Simulation summary

formula, symmetry, theory, remark, volume [Å³/atom], observed
Rh2O3(II)-type indium oxide, -, PET-OMat-S (machine-learned potential), -, 12.9, In2O3 (R-3c): volume 12.61 Å³/atom (diffraction)
Lu2Y2N3F3, Pm, DFT (PBE), -, 14.6, -
CdMnSe2, R3m, DFT (PBE), -, 27.7, -
NiCuAl, I4mm, DFT (PBE), -, 12.2, -
Nb2AsPO10, P-4m2, MACE-MPA-0 (machine-learned potential), -, 13.3, -
MoWPt3Au3, I4mm, DFT (PBE), -, 16.5, -
B2 MgAu, Pm-3m, DFT (PBEsol), -, 17.3, volume 17.48 Å³/atom (diffraction)
FeB-type LaSi, Pnma, DFT (PBEsol), -, 24.8, volume 25.16 Å³/atom (diffraction)
Cu, Fm-3m, DFT-LDA, -, 11.0, volume 11.81 Å³/atom (diffraction)
Ag8S3O, F-43m, SevenNet-l3i5 (machine-learned potential), -, 25.0, -
Cs2ClBr, P4/mmm, PBE+D3, -, 49.0, -
HZO, Pmmn, DFT (PBE), -, 11.4, -
tin dioxide, P3221, SevenNet-l3i5 (machine-learned potential), -, 18.0, SnO2 (P42/mnm): volume 11.92 Å³/atom (diffraction)
BaSrNF, R3m, DFT (PBE), -, 22.0, -
hcp Tb, P63/mmc, DFT (PBE), not the ground state, 32.5, volume 31.97 Å³/atom (diffraction)
NaLi3Nb4O12, C2, r2SCAN meta-GGA, -, 12.1, -